| Compound | Space group | Functional | Result | measured |
|---|---|---|---|---|
| CaF2 | Fm-3m | optB86b-vdW | cell length a 5.450 Å | a = 5.463 Å (cubic, 300 K) |
| Heusler Co2TiAl | Fm-3m | optB86b-vdW | cell length a 5.792 Å | a = 5.848 Å (298 K) |
| orthorhombic CsSc(SeO3)2 | Pnma, #62 | AM05 | cell length a 18.015 Å; cell length b 5.632 Å; unit cell dimension c 7.127 Å | a = 17.48, b = 5.604, c = 6.992 Å (298 K, diffraction, on the paper's own axes) |
| kesterite-type copper zinc tin sulphide | - | MS2 | cell length a 5.422 Å; unit cell dimension c 10.849 Å | a = 5.43, c = 10.81 Å (tetragonal) |